Co2Mn3O8 (Pmn21): theory against experiment

Density
- calculated, DFT-HSE06: 5.22 g/cm³
- calculated, r2SCAN+U: 5.18 g/cm³
- calculated, DFT-r2SCAN: 5.29 g/cm³
- expt.: 5.13 g/cm³ (orthorhombic)

Volume
- calculated, DFT-r2SCAN: 9.92 Å³/atom
- calculated, DFT-HSE06: 10.06 Å³/atom
- calculated, r2SCAN+U: 10.13 Å³/atom
- expt.: 10.16 Å³/atom (diffraction)